Simulation summary

compound, space group, case, expt., functional, volume [Å³ per atom]
VTi4Ge3, I4/mcm, "ε_[110] = +2.4%, uniaxial", -, r2SCAN meta-GGA, 15.6
wurtzite GaAs, P6_3mc, -, GaAs (F-43m): volume = 22.59 Å³/atom (diffraction), r2SCAN meta-GGA, 22.8
anatase TiO2, I41/amd, -, volume = 12.01 Å³/atom (diffraction), vdW-DF-cx, 11.4
ordered CdS0.6Se0.2Te0.2, R3m, -, -, DFT (PBEsol), 21.6
Cd2ZnWO6, P21/c, -, -, PET-MAD-S 1.6 (machine-learned potential), 11.4
PtTiS2Se2, P-3m1, -, -, rev-vdW-DF2, 20.5
Hg2PdK2Cl8, C2/m, -, -, DFT (PBEsol), 26.3
Ba2LaTaO6, R-3, -1% biaxial strain in the (11-20) plane, -, HSE06 hybrid DFT, 15.9